Formula; Space group; System; measured; Functional; Result
rhombohedral ScIn3O6; R3; -; -; PW91; theoretical minimum direct band gap 2.111 eV
trigonal Nb4CN3; P-3m1; -; -; SevenNet-0 (machine-learned potential); stiffness matrix element C44 98.28 GPa
tetragonal SnSi2; I-4m2; +0.8% (110) biaxial strain; -; GFN1-xTB (tight binding); frequency of the lowest Γ-point optical mode (negative values denote imaginary frequencies) 38.27 cm^-1
trigonal PtCs2Si2; P-3m1; -; -; MS2; formation energy from the elements 0.1 eV atom⁻¹
WC-type NbN; P-6m2; P = 3 GPa; NbN (P-6m2) at ambient pressure: volume 10.44 Å³/atom (diffraction); DFT-PBEsol; V/N 11 Å³ per atom
monoclinic Ga2In6Se5S3; Pm; -0.8% (001) biaxial strain; -; PET-OMat-S+D3(BJ) (machine-learned potential); "E(ε) − E(0) 0.986 meV/atom; mean in-plane normal stress in the tension-positive convention -0.733 GPa"
rhombohedral GaSc3N4; R-3m; under uniaxial strain of +2.25% in the [11-20] direction; -; PET-OMat-S+D3(BJ) (machine-learned potential); V/N 11 Å³ per atom
cubic ZrO2; Fm-3m; P = 16 GPa; ZrO2 (cubic fluorite, Fm-3m) at ambient pressure: band gap 5.8 eV (indirect); hybrid DFT (HSE06); theoretical bandgap 5.3 eV